cubic Ag2RuBr6 [Fm-3m], lattice fixed to that of K2RuBr6 by LAK -> net spin moment 0.22 μB per atom
monoclinic SnSi3CGe3 [Pm] by mBEEF (remark: doubtful: it includes the strain energy of another functional's geometry) -> alloy formation enthalpy from the Amm2 parent compounds Si4CGe3 and Sn4CGe3 25.66 meV/atom
Li3Y2ScS3Te3 [P31m] by PBEsol -> longitudinal wave velocity of the polycrystalline aggregate 3.937 km/s, aggregate shear-wave velocity VS 1.929 km/s, Debye temperature from elastic constants 220.8 K
Sr2PdZn [R3m] by HSE06 -> mean atomic volume 34.1 Å³ per atom
monoclinic In3Al3N5Sb [Cm] by r2SCAN-L -> density of states N(E) averaged over approximately EF ± 0.4 eV 0.106 states/eV per atom
ScNi4Cu [F-43m] by HISS -> B0 169 GPa
rhombohedral Ta2MoN3 [R32], uniaxial strain ∥ [0001]: -1% by vdW-DF3-opt1 -> density of states N(E) averaged over approximately EF ± 0.2 eV 0.385 states/eV per atom, ΔE vs. the undeformed cell 2.283 meV/atom, uniaxial tensile stress (negative in compression) -6.786 GPa
tetragonal Zn5In2S8 [I-4m2] by HSE06 -> calculated bandgap energy 2.66 eV [experimental value: Zn5In2S8 (P3m1): band gap 2.88 eV (powder, diffuse reflectance)]
Ni4SiAs3 [P-6m2] by r2SCAN -> theoretical density 7.414 g/cm3, mean NN distance 2.395 angstrom, length of lattice vector a 3.565 angstrom, cell length c 9.924 angstrom, average nearest-neighbor distance at the 6-coordinate Si site 2.379 angstrom
tetragonal LaAu2Zn2 [I4/mmm] by MACE-MPA-0 (machine-learned potential) -> Hill-averaged shear modulus GH 14.39 GPa, E_Hill 40.64 GPa, elastic stiffness coefficient c11 82.19 GPa, elastic stiffness coefficient c12 69.95 GPa, elastic stiffness coefficient c13 74.01 GPa, elastic stiffness coefficient c33 100.9 GPa
FePt2Cd [P4/mmm] by PBEsol+SOC -> net spin moment 0.89 μB per atom
Pt6CdAg3 [Pm], +2.25% biaxial strain in the (010) plane by HSE12s -> density of states N(E) averaged over approximately EF ± 0.2 eV 0.423 states/eV per atom, mean in-plane normal stress in the tension-positive convention 6.965 GPa
SnSi3 [P-3m1], at 1.5 GPa by r2SCAN -> relative volume change -1.860 %
monoclinic HfTa2VC2 [Pm] by r2SCAN-L -> density of states N(E) averaged over approximately EF ± 0.2 eV 0.612 states/eV per atom
cubic LiNbIrGa [F-43m] by PBEsol+DMFT -> largest long-lived d-shell local moment in the paramagnetic state 0.019 Bohr magnetons, largest equal-time local magnetic moment of any d shell 1.710 Bohr magnetons
hexagonal NaBC [P63/mmc] by HSE06 -> E_onset (α = 10 μm⁻¹) 2.223 eV, R at 589 nm 30.08 %, refractive index n (λ = 589 nm) 3.425, imaginary part of the refractive index at 589 nm 0.118, refractive index n (λ = 193 nm) 1.947, imaginary part of the refractive index at 193 nm 0.258
tetragonal InB3P2Sb2 [P-4m2] by MS0 -> calculated smallest valence-to-conduction band gap at the same k-point 0.442 eV
rhombohedral Hg2Cd3S4Se [R3m], +1% biaxial strain parallel to (0001) by Stillinger-Weber (force field) -> mean atomic volume 25.9 Å³ per atom
orthorhombic La5Si [Cmmm] by LDA (VWN) -> density of states N(E) averaged over approximately EF ± 0.2 eV 1.329 states/eV per atom
skippenite (Bi2Se2Te) [R-3m] by r2SCAN+D3(BJ) -> lowest zone-centre optic mode frequency (negative when imaginary) 42.27 cm⁻¹, average lattice thermal conductivity at 300 K 1.683 W/m-K, phonon thermal conductivity perpendicular to the c-axis at 300 K 2.117 W/m-K, lattice thermal conductivity parallel to c (300 K) 0.815 W/m-K, isotopically pure lattice thermal conductivity κ_pure at 300 K, averaged over x, y and z 1.689 W/m-K [experimental value: thermal conductivity 1.45 W/(m K) (n-type, conductivity 8.3e4 S/m), thermal conductivity 1.45 W/(m K) (n-type)]
Ba2CN2I2 [C2/m] by PBEsol -> total (electronic + ionic) dielectric constant 9.3
orthorhombic WSnSSe3 [Pmn21] by rVV10 -> lowest zone-centre optic mode frequency (negative when imaginary) 23.26 cm⁻¹
LaSc3O6 [R3] by HSE06 (remark: doubtful: it includes the strain energy of another functional's geometry) -> formation energy -3.66 eV/atom
orthorhombic CsAlS2 [Ama2] by EV93 (remark: doubtful) -> directional harmonic mean hole mass ⟨1/mh*⟩⁻¹ 3.298 m₀